Computed values

Q: What does r2SCAN give for SrNb2C2 in P2/m, monoclinic (-3% isotropic strain within the (001) plane)?
A: The a-axis lattice constant is 4.882 Å, the unit-cell edge length b is 3.171 Å, the c-axis length is 5.860 Å, the density is 5.839 g/cm³, the mean nearest-neighbour distance is 2.225 Å and the shortest Sr nearest-neighbour distance is 2.911 Å.

Q: What does PBE give for K6ZnTe4 in P6_3mc, hexagonal (+1% isotropic strain within the (0001) plane)?
A: The a-axis lattice constant is 11.09 Å, the c-axis length is 8.383 Å, the density is 3.013 g/cm³, the mean nearest-neighbour distance is 3.188 Å, the shortest Zn nearest-neighbour distance is 2.750 Å and the longest Zn bond length in the first coordination shell is 2.769 Å.

Task: estimate the r2SCAN result for ordered Sn0.25Ge0.25Si0.5O2 in Immm, orthorhombic (-1% strain applied along the [100] axis).
Answer: a-axis lattice constant 5.679 Å, unit-cell edge length b 6.160 Å, c-axis length 6.312 Å, density 5.648 g/cm³, mean nearest-neighbour distance 1.820 Å and shortest Ge nearest-neighbour distance 1.857 Å

Task: estimate the PBE result for NbMoRhCo in Pmmm, orthorhombic (P = 7.5 GPa).
Answer: a-axis lattice constant 3.791 Å, unit-cell edge length b 3.823 Å, c-axis length 3.862 Å, density 10.41 g/cm³, mean nearest-neighbour distance 2.692 Å and average distance from the Nb site to its 12 nearest neighbors 2.705 Å

Task: estimate the PBE result for ordered Si0.5Ge0.25Sn0.25 in P3m1, trigonal (-3% isotropic strain within the (0001) plane).
Answer: a-axis lattice constant 3.990 Å, c-axis length 6.871 Å, density 4.340 g/cm³, mean nearest-neighbour distance 2.453 Å, shortest Ge nearest-neighbour distance 2.426 Å and longest Ge bond length in the first coordination shell 2.437 Å

Task: estimate the PBE+D3(BJ) result for B2NP in Pmm2, orthorhombic.
Answer: a-axis lattice constant 2.826 Å, unit-cell edge length b 6.702 Å, c-axis length 5.035 Å, density 2.319 g/cm³ and mean nearest-neighbour distance 1.557 Å

Task: estimate the PBEsol result for ordered Mg0.6Cd0.4O in Immm, orthorhombic (+3% isotropic strain within the (001) plane).
Answer: a-axis lattice constant 3.181 Å, unit-cell edge length b 4.570 Å, c-axis length 15.54 Å, density 5.554 g/cm³, mean nearest-neighbour distance 2.170 Å and shortest Cd nearest-neighbour distance 2.291 Å

Q: What does PBE give for TlInAsBr in Fmmm (+3% biaxial strain in the (001) plane)?
A: The a-axis lattice constant is 7.471 Å, the unit-cell edge length b is 11.56 Å, the c-axis length is 11.99 Å, the density is 6.076 g/cm³, the mean nearest-neighbour distance is 2.943 Å and the shortest In nearest-neighbour distance is 2.678 Å.

Task: estimate the PBEsol result for ZrSiC2 in P3m1 (-2% biaxial strain in the (0001) plane).
Answer: a-axis lattice constant 3.247 Å, c-axis length 11.18 Å, density 4.662 g/cm³, mean nearest-neighbour distance 1.972 Å, shortest Zr nearest-neighbour distance 2.084 Å and longest Zr bond length in the first coordination shell 2.256 Å

Q: What does LDA give for LaSiGeNbO8 in I-4m2, tetragonal?
A: The a-axis lattice constant is 6.860 Å, the c-axis length is 6.056 Å, the density is 5.367 g/cm³ and the mean nearest-neighbour distance is 1.773 Å.

Task: estimate the PBEsol result for Ga2Al2GeO8 in Cm, monoclinic (+1% strain applied along the [001] axis).
Answer: a-axis lattice constant 11.96 Å, unit-cell edge length b 2.963 Å, c-axis length 9.390 Å, density 4.803 g/cm³, mean nearest-neighbour distance 1.831 Å and shortest O nearest-neighbour distance 1.766 Å

Task: estimate the PBEsol result for Co3PdB2 in Fmm2, orthorhombic (+1.5% strain applied along the [001] axis).
Answer: a-axis lattice constant 4.286 Å, unit-cell edge length b 7.160 Å, c-axis length 7.215 Å, density 9.144 g/cm³, mean nearest-neighbour distance 2.147 Å and shortest Co nearest-neighbour distance 2.133 Å

Task: estimate the PBE result for Hf2CN in C2.
Answer: a-axis lattice constant 5.634 Å, unit-cell edge length b 9.759 Å, c-axis length 5.634 Å, density 13.07 g/cm³, mean nearest-neighbour distance 2.286 Å and β angle of the conventional unit cell 109.5 °

Task: estimate the r2SCAN result for CoSO4 in Cmcm, orthorhombic (+2.4% isotropic strain within the (100) plane).
Answer: a-axis lattice constant 5.112 Å, unit-cell edge length b 8.048 Å, c-axis length 6.654 Å, density 3.760 g/cm³, mean nearest-neighbour distance 1.563 Å and shortest S nearest-neighbour distance 1.459 Å
Measurements on CoSO4 (Cmcm) find a = 5.198 Å (298 K, powder X-ray diffraction, on the paper's own axes). Measurements on unstrained CoSO4 (low-temperature orthorhombic, NiSO4 type, Cmcm) find a density of 3.87 g/cm³ (powder, 298 K).

Q: What does LDA give for MgHfBi2 in R-3m, rhombohedral?
A: The a-axis lattice constant is 4.093 Å, the c-axis length is 21.42 Å, the density is 9.948 g/cm³ and the mean nearest-neighbour distance is 2.954 Å.

Task: estimate the PBE result for CrTi2TaC4 in Cmmm, orthorhombic (-2% strain applied along the [001] axis).
Answer: a-axis lattice constant 6.114 Å, unit-cell edge length b 8.659 Å, c-axis length 3.011 Å, density 7.847 g/cm³, mean nearest-neighbour distance 2.133 Å and shortest Cr nearest-neighbour distance 2.104 Å

Q: What does PBE give for CaHfTa2O8 in P2, monoclinic?
A: The a-axis lattice constant is 4.971 Å, the unit-cell edge length b is 5.845 Å, the c-axis length is 5.266 Å, the density is 7.696 g/cm³, the mean nearest-neighbour distance is 1.986 Å and the β angle of the conventional unit cell is 92.39 °.

Task: estimate the PBE result for ordered Sc0.125In0.125Ga0.5Al0.25N in I-4m2, tetragonal.
Answer: a-axis lattice constant 6.548 Å, c-axis length 9.195 Å, density 5.094 g/cm³ and mean nearest-neighbour distance 1.961 Å

Task: estimate the PBE result for ordered In0.75Ga0.25As in P-43m, cubic.
Answer: a-axis lattice constant 6.080 Å, density 5.273 g/cm³ and mean nearest-neighbour distance 2.581 Å

Q: What does PBE give for Sc5InN6 in C2/m, monoclinic (+0.8% isotropic strain within the (001) plane)?
A: The a-axis lattice constant is 16.81 Å, the unit-cell edge length b is 3.250 Å, the c-axis length is 5.556 Å, the density is 4.920 g/cm³, the mean nearest-neighbour distance is 2.246 Å and the shortest In nearest-neighbour distance is 2.327 Å.

Q: What does PBEsol give for Ti2CoAl3 in P4mm (at 2.5 GPa)?
A: The a-axis lattice constant is 2.873 Å, the c-axis length is 10.27 Å, the density is 4.613 g/cm³, the mean nearest-neighbour distance is 2.585 Å, the shortest Ti nearest-neighbour distance is 2.726 Å and the longest Ti bond length in the first coordination shell is 2.877 Å.

Task: estimate the PBEsol result for MgHfTiO5 in Amm2 (-2.4% uniaxial strain along [001]).
Answer: a-axis lattice constant 10.21 Å, unit-cell edge length b 3.892 Å, c-axis length 9.740 Å, density 5.672 g/cm³, mean nearest-neighbour distance 1.943 Å and shortest Hf nearest-neighbour distance 1.954 Å

Task: estimate the PBEsol result for 2H-CuInO2 in P6_3/mmc, hexagonal.
Answer: a-axis lattice constant 3.310 Å, c-axis length 11.54 Å, density 6.380 g/cm³ and mean nearest-neighbour distance 1.915 Å

Task: estimate the PBEsol result for klockmannite CuSe (-2% strain applied along the [0001] axis).
Answer: a-axis lattice constant 3.980 Å, c-axis length 16.86 Å, density 6.139 g/cm³, mean nearest-neighbour distance 2.350 Å, shortest Cu nearest-neighbour distance 2.298 Å and longest Cu bond length in the first coordination shell 2.414 Å
Experimentally, unstrained CuSe (hexagonal, P63/mmc) has a = 3.94, c = 17.26 Å. Experimentally, unstrained CuSe (klockmannite (α), P63/mmc) has a density of 5.99 g/cm³.